{"compound": "tetragonal NaTl2VSe4", "space_group": "I-4", "method": "r2SCAN+rVV10", "volume [Å³/atom]": 29.9}
{"compound": "VO", "space_group": "Amm2", "measured": "VO (Fm-3m): volume = 8.57 Å³/atom (diffraction)", "method": "r2SCAN+U+rVV10", "volume [Å³/atom]": 9.9}
{"compound": "cubic La2MgHfO6", "space_group": "Fm-3m", "method": "PBE", "volume [Å³/atom]": 13.2}
{"compound": "cubic Cs2NaIrH6", "space_group": "Fm-3m", "method": "PBE", "volume [Å³/atom]": 16.7}